First-principles data

At the PBE+D3(BJ) level, a freestanding sheet of 3R-NbSe2 (N = 3 layers) shows a workfunction of 5.54 eV. As measured, NbSe2 (P63/mmc) has a work function of 5.9 eV.